DFT results

| Crystal | Symmetry | System | measured | Method | V/N [A^3/atom] |
|---|---|---|---|---|---|
| MnCoPtNi | #2 | - | - | MACE-MPA-0 (machine-learned potential) | 13 |
| ScAuGe | #186 | - | volume 18.34 Å³/atom (diffraction) | DFT-r2SCAN | 19 |
| TaCoGe | #129 | uniaxial [001] strain of -0.75% | - | HISS | 14 |
| Ti4CoAg | P4/mmm | - | - | DFT-r2SCAN | 16 |
| Hf5Te | #12 | - | - | r2SCAN+D3(BJ)-ATM | 22 |
| SrAl2SiSn | #156 | - | - | DFT-r2SCAN | 25 |
| ZrAuCu4 | #216 | +1.6% equibiaxial strain in (111) | - | DFT-HSE06 | 14 |
| GaAlN2 | R3m | +1% biaxial strain in the (10-10) plane | - | DFT-r2SCAN | 11 |
| Cs2PdH2 | #139 | - | - | vdW-DF3-opt2 | 26 |
| BiSF | #156 | - | - | SevenNet-l3i5+D3(BJ) (machine-learned potential) | 20 |
| MgTi4InN2 | P-6m2 | - | - | r2SCAN+SOC | 14 |
| V3In | #65 | - | - | DFT-HSE06 | 15 |
| ordered Mg0.75Hg0.25S0.5Se0.5 | #160 | - | - | DFT-r2SCAN | 25 |
| Mg3GeN3 | R-3 | - | - | PET-MAD-S 1.6 (machine-learned potential) | 13 |
| Ta3Ir4Cu | #47 | - | - | SG4 | 15 |
| NiAs-type TiAs | - | at 2 gigapascals | - | optB88-vdW | 18 |
| AcAg2BSe3S | #1 | - | - | DFT-PBEsol | 21 |
| BaZnCO3F2 | #176 | - | volume 12.56 Å³/atom (diffraction) | DFT-PBEsol | 12 |
| CaCu2GeS4 | #23 | - | - | DFT-PBEsol | 20 |
| RuPd5 | #189 | uniaxial [11-20] strain of -1.5% | - | DFT-PBEsol | 14 |
| Gd6TeO12 | R-3 | - | - | SevenNet-l3i5 (machine-learned potential) | 15 |
| BaAg2SiSeS3 | #8 | - | - | DFT-PBEsol | 23 |
| Si | #11 | - | Si (Fd-3m): volume 20.02 Å³/atom (diffraction) | PET-OMAD-S (machine-learned potential) | 21 |
| CrCo2Zn | Fm-3m | - | - | TM | 11 |